Formula	Symmetry	System	Theory	Result	expt.
AlMoTi$_{2}$C$_{2}$	P6$_{3}$mc, hexagonal	-1% biaxial strain in the (11-20) plane	DFT (r2SCAN)	unit-cell edge length a 3.024 Å; c lattice constant 18.34 Å; D$_{calc}$ 5.505 g/cm3; mean NN distance 2.201 Å; min. C–1NN distance 2.061 Å; largest C–ligand distance in the first coordination shell 2.194 Å	-
SnO	Pmn21	+1.2% biaxial strain in the (010) plane	rVV10	unit-cell edge length a 3.450 Å; lattice parameter b 5.850 Å; c lattice constant 3.974 Å; D$_{calc}$ 5.577 g/cm3; mean NN distance 2.162 Å; min. O–1NN distance 2.162 Å	unstrained SnO (cubic or tetragonal): density = 6.446 g/cm³
TiPS$_{3}$	R-3, rhombohedral	-2% biaxial strain in the (0001) plane	PBE+D3(BJ)	unit-cell edge length a 5.745 Å; c lattice constant 18.56 Å; D$_{calc}$ 3.287 g/cm3; mean NN distance 2.130 Å; min. P–1NN distance 2.044 Å; largest P–ligand distance in the first coordination shell 2.209 Å	-
rock-salt silver monochloride	-	-	DFT (PBEsol)	unit-cell edge length a 5.445 Å; D$_{calc}$ 5.898 g/cm3; mean NN distance 2.722 Å; shortest interatomic distance involving Ag 2.722 Å	a = 5.558 Å (rock salt), density = 5.53 g/cm³
WMoN2	P3m1	-0.8% biaxial strain in the (0001) plane	DFT (PBE)	unit-cell edge length a 2.835 Å; c lattice constant 11.56 Å; D$_{calc}$ 12.70 g/cm3; mean NN distance 2.157 Å; min. N–1NN distance 2.131 Å; largest N–ligand distance in the first coordination shell 2.249 Å	-
eta-Ta$_{2}$N$_{3}$	-	-	DFT (PBEsol)	unit-cell edge length a 8.170 Å; lattice parameter b 2.976 Å; c lattice constant 8.094 Å; D$_{calc}$ 13.63 g/cm3; mean NN distance 2.118 Å	a = 8.18, b = 2.968, c = 8.147 Å (powder X-ray diffraction, on the paper's own axes)
Ti$_{5}$TlS$_{8}$	C2/m, monoclinic	-	DFT (r2SCAN)	unit-cell edge length a 17.82 Å; lattice parameter b 3.432 Å; c lattice constant 8.897 Å; D$_{calc}$ 4.417 g/cm3; mean NN distance 2.492 Å; angle β between the conventional lattice vectors a and c 104.7 °	-
D03 triiron silicide	-	-	DFT (PBE)	unit-cell edge length a 5.601 Å; D$_{calc}$ 7.394 g/cm3; mean NN distance 2.425 Å	a = 5.655 Å (BiF3 type (D03)), density = 7.181 g/cm³ (X-ray)
W$_{4}$VSi$_{10}$	I4/mmm, tetragonal	at 4 GPa	DFT (PBE)	unit-cell edge length a 3.189 Å; c lattice constant 39.08 Å; D$_{calc}$ 8.918 g/cm3; mean NN distance 2.569 Å; min. W–1NN distance 2.594 Å; largest W–ligand distance in the first coordination shell 2.653 Å	-
Na2AlBC2	P-6m2	-	DFT (PBEsol)	unit-cell edge length a 3.161 Å; c lattice constant 8.645 Å; D$_{calc}$ 2.393 g/cm3; mean NN distance 2.128 Å; min. C–1NN distance 1.825 Å; largest C–ligand distance in the first coordination shell 1.825 Å	-
Al$_{2}$Ga$_{4}$InYN$_{8}$	Pm, monoclinic	+1.2% uniaxial strain along [100]	DFT (PBEsol)	unit-cell edge length a 5.768 Å; lattice parameter b 3.256 Å; c lattice constant 10.58 Å; D$_{calc}$ 5.420 g/cm3; mean NN distance 1.948 Å; min. Y–1NN distance 2.123 Å	-
GeSi$_{2}$N$_{4}$	R3m, rhombohedral	-	DFT (PBE)	unit-cell edge length a 5.634 Å; c lattice constant 13.87 Å; D$_{calc}$ 4.830 g/cm3; mean NN distance 1.864 Å; min. N–1NN distance 1.811 Å; largest N–ligand distance in the first coordination shell 1.990 Å	-